Computed values

r2SCAN+rVV10 run on GeAs2S6(10-17) surface (space group R3) (remark: may be polar) finished: surface energy = 0.25 J/m²
r2SCAN run on Gd5Te7(31-1) surface (space group C2/m) finished: surface energy = 0.43 J/m²
HSEsol run on Pb2TeBr2 (space group C2/m) (remark: without LO-TO splitting) finished: highest optical phonon frequency at Γ = 154 1/cm
r2SCAN+rVV10 run on Sc4AsTe3 (space group Cmmm) finished: calculated density = 5.51 g/cm³, signed distance to the hull of all other phases (positive above) = 49 meV atom⁻¹, energy of cohesion = 4.85 eV per atom, Fermi-level density of states = 0.53 per eV per atom
r2SCAN run on MnAu2GeS4 (space group I-4) finished: E_form = -0.34 eV per atom
r2SCAN run on wurtzite indium(III) phosphide(10-10) surface (space group P6_3mc) finished: E_vac − E_VBM = 5.35 eV; vs expt.: InP (F-43m): ionisation energy = 5.85 eV
r2SCAN run on Mn2CoB2(010) surface (space group Cmmm) finished: surface energy = 2.78 J/m²
HSE06 run on Ba2Zn2ClF7 (space group P2_1/m) finished: calculated direct gap E_g^dir = 6.39 eV
r2SCAN run on A15 Zr3Sn (space group Pm-3n) finished: spectral width of the hyperbolic region = 0.00 eV, chroma C* = 8, CIE 1976 lightness (L*) = 79, a* = 3, yellowness (b*) = 7, lowest of the three principal plasma energies = 3.66 eV
r2SCAN run on LuZrGe4 (space group Amm2) finished: calculated density = 8.08 g/cm³, signed distance to the hull of all other phases (positive above) = -7 meV atom⁻¹, energy of cohesion = 4.87 eV per atom, Fermi-level density of states = 0.27 per eV per atom
r2SCAN+U run on LaCrO3 (space group Pnma) finished: E_form = -3.20 eV per atom; vs expt.: formation enthalpy = -1536 kJ/mol (298.15 K, from solid-state cell emf measured at 875-1175 K)
r2SCAN run on uranyl pyrovanadate (U2V2O11) (space group P2_1/c) finished: lattice thermal conductivity along the a axis at room temperature from the Boltzmann transport equation with r2SCAN = 0.96 W m⁻¹ K⁻¹, κ_lat,b (300 K, BTE, r2SCAN) = 1.56 W m⁻¹ K⁻¹, κ_L along c at room temperature (r2SCAN-BTE) = 1.67 W m⁻¹ K⁻¹, thermal-conductivity-weighted median phonon mean free path at room temperature from r2SCAN BTE calculations = 7.2 nm, isotopically pure average lattice thermal conductivity at room temperature (r2SCAN, BTE) = 1.36 W m⁻¹ K⁻¹, Γ_4ph/Γ_total of heat-carrying phonons at room temperature (r2SCAN, BTE) = 35.7 %
r2SCAN run on Ca2Ni2Rh (space group Immm) finished: r2SCAN electron-phonon resistivity at room temperature in the lowest-resistivity direction, including any SOC correction = 9.45 uOhm cm
r2SCAN+U run on quadruple perovskite AgCu3V4O12 finished: maximum local magnetic moment = 0.70 μ_B, J_s = 0.00 T, absolute spin polarisation at the Fermi level = 100 %
r2SCAN+rVV10 run on CdBeTe2 (space group I-42d) finished: κ_L along the highest-κ direction at room temperature (r2SCAN, BTE) = 6.88 W m⁻¹ K⁻¹, increase in lattice thermal conductivity on isotopic purification at room temperature (dispersion-corrected r2SCAN) = 2.6 %
r2SCAN run on CsGdS4 (space group P4/nbm) (remark: without scattering by spins) finished: lattice thermal conductivity along the a axis at room temperature from the Boltzmann transport equation with r2SCAN = 3.14 W m⁻¹ K⁻¹, κ_lat,b (300 K, BTE, r2SCAN) = 3.14 W m⁻¹ K⁻¹, κ_L along c at room temperature (r2SCAN-BTE) = 1.40 W m⁻¹ K⁻¹, isotopically pure average lattice thermal conductivity at room temperature (r2SCAN, BTE) = 2.57 W m⁻¹ K⁻¹, κ_L along the highest-κ direction at room temperature (r2SCAN, BTE) = 3.14 W m⁻¹ K⁻¹
r2SCAN run on NbVB4 (space group P6/mmm) finished: calculated density = 6.09 g/cm³, signed distance to the hull of all other phases (positive above) = 15 meV atom⁻¹, energy of cohesion = 6.73 eV per atom, Fermi-level density of states = 0.37 per eV per atom
HSE06 run on Cu2MoO5 (space group C2/m) finished: calculated band gap = 3.07 eV
r2SCAN run on Sc4GeSe3 (space group I4/mmm) finished: median-to-maximum ratio of the plasma frequencies along the three principal axes = 1, solar-weighted absorptance of a planar surface = 57 %, visible light transmittance of a film 10 nm thick = 44 %, plasmonic quality factor −ε_1/ε_2 at 633 nm = 0.00, optical reflectivity at a wavelength of 633 nm = 33 %, difference in reflectivity between polarization directions at a wavelength of 633 nm = 1 points
r2SCAN run on Sc4Al4O11 (space group P1) finished: bulk modulus K = 209 GPa
r2SCAN run on distrontium stannate (Sr2SnO4) (space group Imma) finished: net spin moment = 0.00 μB/atom
r2SCAN run on LuCu4In(211) surface (space group F-43m) finished: surface energy = 1.67 J/m²
r2SCAN+U run on Ba8Fe8O21 (space group P1) finished: G = 51 GPa, E-modulus = 131 GPa
HSE06 run on PbSc2S4 (space group Pnma) finished: calculated band gap = 2.39 eV
Meep, on r2SCAN run on Ti3PtC2 (space group P63/mmc) finished: WGP ER (λ = 365 nm) = 32.3 dB, transmission of the wire grid at 365 nm = 65 %
HSE06 run on orthorhombic calcium zirconium oxide finished: lattice contribution to the thermal conductivity at room temperature, maximum over all directions (Boltzmann transport, HSE06) = 4.60 W m⁻¹ K⁻¹
r2SCAN run on ZrTi2N (space group P6_3/mmc) finished: median-to-maximum ratio of the plasma frequencies along the three principal axes = 1, solar-weighted absorptance of a planar surface = 42 %, visible light transmittance of a film 10 nm thick = 18 %, plasmonic quality factor −ε_1/ε_2 at 633 nm = 0.00, optical reflectivity at a wavelength of 633 nm = 54 %, difference in reflectivity between polarization directions at a wavelength of 633 nm = 4 points
r2SCAN run on Ba2Ge5Si3O18(10-12) surface (space group P-6) (remark: may be polar) finished: surface energy = 1.25 J/m²
AMSET without the carriers' screening of phonons (r2SCAN's bands fitted to HSE06's, with spin-orbit coupling) run on Na2UTeO7 (space group Imma), temperature: 900, bands: hse06, carriers: electrons, doping: 19 finished: AMSET-calculated electron mobility μ_e at 900 K = 0.0 cm²/(V s), AMSET electron mobility along the second-best axis at 900 K = 0.0 cm²/(V s), polar optical phonon (POP) fraction of intrinsic electron scattering at 900 K = 96 %, polar optical phonon scattering rate of electrons in the pure crystal at 900 K = 1844.1 per ps, μ_e (n = 10¹⁹ cm⁻³, 900 K, AMSET) = 0.0 cm²/(V s), electron conductivity σ_n at 900 K (10¹⁹ electrons/cm³, AMSET) = 1 S/cm
r2SCAN run on Cu2AlSe3 (space group Cc) finished: calculated density = 5.10 g/cm³, signed distance to the hull of all other phases (positive above) = -3 meV atom⁻¹, energy of cohesion = 3.73 eV per atom, Fermi-level density of states = 0.52 per eV per atom
r2SCAN+rVV10 run on Ba3AlP3 (space group Cmce) finished: atomic volume = 30.2 Å³/atom; vs expt.: volume = 30.23 Å³/atom (200 K, diffraction)
QSGW run on calcium metaplumbate (CaPbO3) (space group Pnma) finished: minimum vertical gap E_g,dir in qsGW = 2.74 eV